Calculated properties

Formula & Space group & Case & experimental value & Functional & Remark & Computed energy gap [eV] \\
\hline
baddeleyite-type ScOF (010) surface & - & 7.7 Å film & - & HSE03 & - & 3.32 \\
In2TeSe & P63mc & sheet, 1 layer & - & HSE06+D3 & - & 1.93 \\
WZr$_3$N$_6$ & Cmc2$_1$, orthorhombic & - & - & r2SCAN & - & 1.96 \\
Pt$_2$Rh$_2$Ti$_3$ (001) surface & C2/m, monoclinic & 18.8 Å film & - & HSE06 & - & 0.00 \\
PtS$_2$ & Pbca, orthorhombic & two-dimensional structure, 2 layers & PtS2 (P-3m1): optical gap = 1.6 eV (nanostructure, 1 layer) & HSE06 & - & 2.57 \\
CdFrI$_3$ (001) surface & C2/m, monoclinic & 12.2 Å film & - & HSE03 & - & 3.91 \\
Ga$_5$RhZr$_3$ (10-10) surface & P-62m, hexagonal & 11.4 Å film & - & HISS & - & 0.00 \\
Y$_6$SiTe$_3$Se$_2$ & C2/m, monoclinic & - & - & HSE06 & - & 0.00 \\
AgPdO$_2$ (100) surface & C2/m, monoclinic & 11.5 Å film & - & HSE06 & - & 1.32 \\
L12 Al$_3$U (111) surface & - & 4.9 Å film & bulk Al3U (Pm-3m): band gap = 0 eV (a metal, no gap) & HSE06 & not the ground state & 0.00 \\
NiCo$_3$Mo$_2$Si$_6$ & Pm, monoclinic & - & - & r2SCAN & - & 0.00 \\
Bi$_2$O$_2$S (001) surface & Pnnm, orthorhombic & 7.6 Å film & - & HSE06 & - & 2.48 \\
YbCuAs2 & P4/nmm & (100) surface, 3.9 Å film & - & r2SCAN & - & 0.00 \\
ZrGeO$_4$ & I4$_1$/amd, tetragonal & - & - & DD-RSH-CAM & - & 7.73 \\
WV$_8$ & I4/mmm, tetragonal & - & - & HSEsol & - & 0.00 \\
AuZr$_8$ (101) surface & I4/mmm, tetragonal & 11.6 Å film & - & HISS & - & 0.00 \\
Ge4RuP4 & P1 & - & - & MS-PBEl & - & 1.38 \\
Ag$_3$LiCl$_4$ (100) surface & I-42m, tetragonal & 14.5 Å film & - & WC & - & 2.17 \\
Pt$_2$TaSe$_3$Te$_3$ (010) surface & Cm, monoclinic & 7.7 Å film & - & HSE06 & - & 0.44 \\
TeAsI & P2$_1$/m, monoclinic & two-dimensional structure, 4 layers & - & HISS+SOC & - & 1.40 \\
TaSe$_2$ & R-3m, rhombohedral & - & TaSe2 (2H, P63/mmc): band gap = 0 eV (a metal, no gap) & HSEsol & - & 0.00 \\
HgCsBrI$_2$ (010) surface & P2$_1$/m, monoclinic & 10.1 Å film & - & HISS & - & 3.65 \\
AuCuAg$_7$ & Cm, monoclinic & - & - & HISS & - & 0.00 \\
AgTaO3 & P4/mbm & (101) surface, 6.4 Å film & - & HSE06 & - & 3.65 \\